{"formula": "CdAs2", "sg": "I4122", "xc": "DFT-r2SCAN", "volume [Å3/atom]": 25}
{"formula": "Pd2Si", "sg": "P-62m", "xc": "DFT (LDA)", "volume [Å3/atom]": 14, "experiment": "volume = 13.94 Å³/atom (diffraction)"}
{"formula": "BiCuSeO", "sg": "P4/nmm", "xc": "DFT (LDA)", "volume [Å3/atom]": 16}
{"formula": "Cd2MgZn3O6", "sg": "Cm", "xc": "MACE-MPA-0 (machine-learned potential)", "volume [Å3/atom]": 14}
{"formula": "In2PAs", "sg": "Cm", "xc": "PET-OMat-S+D3(BJ) (machine-learned potential)", "volume [Å3/atom]": 27}
{"formula": "SiS2", "sg": "P21/c", "xc": "r2SCAN+rVV10", "volume [Å3/atom]": 23, "experiment": "SiS2 (I-42d): volume = 21.34 Å³/atom (diffraction)"}
{"formula": "PbCaZrTiO6", "sg": "I-4", "xc": "DFT (LDA)", "volume [Å3/atom]": 12}
{"formula": "NaInTe2", "sg": "I4/mcm", "xc": "MACE-MPA-0 (machine-learned potential)", "volume [Å3/atom]": 32, "experiment": "volume = 31.53 Å³/atom (diffraction)"}
{"formula": "Si3Ge5", "sg": "P-43m", "xc": "GFN1-xTB (tight binding)", "volume [Å3/atom]": 23}
{"formula": "KLaTi2O6", "sg": "I-42m", "xc": "DFT-PBE", "volume [Å3/atom]": 12}
{"formula": "HfSn3Se2S6", "sg": "C2/m", "xc": "r2SCAN+rVV10", "volume [Å3/atom]": 24}
{"formula": "TaWCo6", "sg": "P4/mmm", "xc": "DFT-PBEsol", "volume [Å3/atom]": 11}
{"formula": "InGaP2", "sg": "Pmn21", "xc": "PET-OMAD-S (machine-learned potential)", "volume [Å3/atom]": 23}
{"formula": "Zn2GeSiN4", "sg": "Pc", "xc": "DFT-PBE", "volume [Å3/atom]": 11}
{"formula": "TaSiAs", "sg": "P4/nmm", "xc": "DFT-PBE", "volume [Å3/atom]": 16, "experiment": "volume = 16.03 Å³/atom (diffraction)"}
{"formula": "Cu2Zn", "sg": "I4/mmm", "xc": "DFT-PBEsol", "volume [Å3/atom]": 12}
{"formula": "Gd2LuScO6", "sg": "P21/c", "xc": "DFT-PBE", "volume [Å3/atom]": 13}
{"formula": "TaNb", "sg": "R-3m", "xc": "PET-OMat-S (machine-learned potential)", "volume [Å3/atom]": 18}
{"formula": "SbAs", "sg": "R3m", "xc": "AM05", "volume [Å3/atom]": 26, "experiment": "SbAs (R-3m): volume = 25.35 Å³/atom (diffraction)"}
{"formula": "HfVO4", "sg": "Cmmm", "xc": "PET-OMat-S (machine-learned potential)", "volume [Å3/atom]": 12}
{"formula": "Sc2InAlO6", "sg": "Cm", "xc": "MACE-MPA-0 (machine-learned potential)", "volume [Å3/atom]": 13}
{"formula": "Li2AgAl", "sg": "F-43m", "xc": "DFT-PBEsol", "volume [Å3/atom]": 15, "experiment": "volume = 16.00 Å³/atom (diffraction)"}
{"formula": "Pb2LaNbS6", "sg": "Pmm2", "xc": "DFT-PBEsol", "volume [Å3/atom]": 29}
{"formula": "PbSi2Ge3", "sg": "Pmn21", "xc": "DFT-PBE", "volume [Å3/atom]": 25}